{"formula": "ordered K2Se0.5S2.5", "sg": "Cm", "xc": "DFT (PBEsol)", "remark": "doubtful", "mean high-frequency relative permittivity": 4.987, "direction-averaged n(0)": 2.233}
{"formula": "MgYScIn", "sg": "F-43m", "xc": "PET-OMAD-S (machine-learned potential)", "formation energy from the elements [eV atom⁻¹]": -0.34}
{"formula": "RbCs2NbO4", "sg": "I-42m", "xc": "SevenNet-0 (machine-learned potential)", "volume [Å3/atom]": 27.6}
{"formula": "WTiGe2", "sg": "P-6m2", "xc": "PET-OMAD-S (machine-learned potential)", "remark": "without LO-TO splitting", "ω_max(Γ) [cm-1]": 323}
{"formula": "ordered Cd0.625Hg0.375S", "sg": "P3m1", "xc": "HSE06 hybrid DFT", "calculated bandgap energy [eV]": 1.25}
{"formula": "Be3ZnCd2S4Se2", "sg": "P1", "xc": "r2SCAN meta-GGA", "mass density [g cm⁻³]": 4.344, "average nearest-neighbor distance ⟨dNN⟩ [angstrom]": 2.230, "unit-cell parameter a [angstrom]": 6.110, "b [angstrom]": 6.541, "c-axis length [angstrom]": 6.627, "avg. distance from Be to its 4 NNs [angstrom]": 2.164}
{"formula": "MnNiPtAl", "sg": "F-43m", "xc": "r2SCAN meta-GGA", "formation energy from the elements [eV atom⁻¹]": -0.70}
{"formula": "I4Br3F", "sg": "Imm2", "xc": "TPSS", "remark": "doubtful: it includes the strain energy of another functional's geometry", "formation energy from the elements [eV atom⁻¹]": -0.32}
{"formula": "Ca2AlTaO6", "sg": "Fm-3m", "xc": "HSE06+BSE", "Eb^exc of the direct-exciton ground state [eV]": 0.667, "refractive index at 589 nm including excitonic effects": 2.140}
{"formula": "Na2PbSe2O8", "sg": "R-3m", "xc": "mBJ", "electron band mass [m₀]": 0.58}
{"formula": "Y2SnMoO8", "sg": "I-4", "xc": "DD-RSH-CAM", "calculated bandgap energy [eV]": 5.41}
{"formula": "AlGaSe5", "sg": "I-4", "xc": "AM05", "volume [Å3/atom]": 24.6}
{"formula": "LaZn2Sb", "sg": "P4/mmm", "xc": "HSE12s", "remark": "without LO-TO splitting", "ω_max(Γ) [cm-1]": 167}
{"formula": "AgCuSb", "sg": "F-43m", "case": "-3% biaxial strain in the (001) plane", "xc": "DFT (PBEsol)", "remark": "doubtful", "E(ε) − E(0) [meV/atom]": 9.254}
{"formula": "Ga2GeSe", "sg": "I-42d", "xc": "r2SCAN meta-GGA", "electron band mass [m₀]": 0.05}
{"formula": "cuprous aluminate", "sg": "R-3m", "xc": "DFT (PBEsol)", "volume [Å3/atom]": 9.2, "experiment": "volume 10.04 Å³/atom (diffraction)"}
{"formula": "Fr2MoAgI6", "sg": "Fm-3m", "xc": "r2SCAN meta-GGA", "highest spin magnetic moment among all atomic sites [μ_B]": 2.572}
{"formula": "LiMgGaO3", "sg": "Imm2", "xc": "rSCAN", "electron band mass [m₀]": 0.35}
{"formula": "gallium sesquisulfide", "sg": "Imm2", "case": "+0.5% biaxial strain in the (001) plane", "xc": "r2SCAN meta-GGA", "maximum first-shell S–neighbour separation r_max [angstrom]": 2.326, "lattice strain Δd/d0 of the (001) planes [%]": -0.427}
{"formula": "ordered Si0.5Sn0.5", "sg": "I2_13", "xc": "DFT (PBEsol)", "volume [Å3/atom]": 22.8}
{"formula": "InGaS3", "sg": "Cmc21", "case": "-1% uniaxial strain along [100]", "xc": "r2SCAN+D3(BJ)", "maximum first-shell S–neighbour separation r_max [angstrom]": 2.666, "mean ε_trans [%]": 0.327}
{"formula": "HfPtSSe3", "sg": "P3m1", "case": "+4.5% biaxial strain in the (0001) plane, other dimensions held", "xc": "HSE06+D3", "calculated Eg (direct) [eV]": 1.497, "E(ε) − E(0) [meV/atom]": 48.11, "average of the two in-plane principal stresses (tension taken as positive) [GPa]": 6.930}
{"formula": "aluminium arsenate", "sg": "I-4", "xc": "TASK", "calculated bandgap energy [eV]": 6.82}
{"formula": "magnesium indium selenide", "sg": "I-42m", "xc": "HSE06 hybrid DFT", "remark": "without LO-TO splitting", "ω_max(Γ) [cm-1]": 280}
{"formula": "BaTiNb2O8", "sg": "C2/m", "xc": "r2SCAN meta-GGA", "calculated Eg (direct) [eV]": 3.500}
{"formula": "Mo5Al", "sg": "Cmmm", "xc": "DFT (PBEsol)", "lowest ω_opt(Γ) (< 0 if imaginary) [cm-1]": 115.4, "total EPC strength λ": 0.656, "conduction-electron mean free path at 300 K [nm]": 3.076}
{"formula": "Fe4RuIrAl6", "sg": "I4/mmm", "xc": "SevenNet-l3i5 (machine-learned potential)", "volume [Å3/atom]": 12.3}
{"formula": "LiAgAl2Te4", "sg": "I-4", "xc": "DFT (PBEsol)", "lowest ω_opt(Γ) (< 0 if imaginary) [cm-1]": 37.48, "mean high-frequency relative permittivity": 7.566, "direction-averaged n(0)": 2.751, "ne − no": 0.007}
{"formula": "C2H6Zn", "sg": "P2_1/c", "case": "at 2 GPa", "xc": "HSE06+D3", "lowest ω_opt(Γ) (< 0 if imaginary) [cm-1]": 63.81}
{"formula": "KAgSbCl6", "sg": "C2", "xc": "DFT-LDA", "remark": "doubtful: it relaxed to a cell whose proportions differ from the given one's by over 8%", "volume [Å3/atom]": 27.4}
{"formula": "AlB2-type BaGa2", "sg": "P6/mmm", "xc": "r2SCAN+SOC", "density of electronic states g(E) within roughly 0.4 eV on either side of the Fermi level [states/eV per atom]": 0.525}
{"formula": "K2ZrWO6", "sg": "Fm-3m", "xc": "r2SCAN meta-GGA", "unit-cell parameter a [angstrom]": 8.072, "mass density [g cm⁻³]": 5.673, "average nearest-neighbor distance ⟨dNN⟩ [angstrom]": 2.134}